Calculated properties

1. hexagonal diamond Si (11$\bar{2}$0) (P6$_3$/mmc), 11.5 Å film, hydrogen-capped: PBEsol calculated bandgap energy 1.06 eV; vs experiment: bulk Si (4-layer polytype, P63/mmc): band gap = 1.2 eV (optical transmission)